Calculated properties

According to PBEsol, NbPd in Pmma has a VRH Poisson's ratio of 0.352, a polycrystalline longitudinal elastic wave velocity vl of 5.404 km/s, a shear sound speed (polycrystalline) of 2.583 km/s and a Debye temperature derived from elastic moduli of 344.6 K. According to r2SCAN+SOC, Zn2SnSiAs3P in P1 has a calculated band gap Eg of 1.16 eV. At the PBEsol level, ScInPbCl6 in P312 shows a relative permittivity εr (electronic contribution, averaged over directions) of 3.937 and a static refractive index n(0) averaged over directions of 1.984. Experimentally, unstrained InSe (P63/mmc) has a highest zone-centre phonon of 227 cm⁻¹ (micro-Raman at room temperature). According to PET-OMAD-S+D3(BJ) (machine-learned potential), beta-InSe in P63/mmc (-1% uniaxial strain along [11-20]) (remark: without LO-TO splitting) has a highest optical phonon frequency at Γ of 231 1/cm.